DFT results

With CHGNet 0.3.0 (machine-learned potential), we obtain for zirconium monosulfide (ZrS) (P4/nmm, tetragonal) a cell volume per atom of 18.5 Å3/atom. In experiments on ZrS (P4/nmm), the volume is 19.88 Å³/atom (diffraction).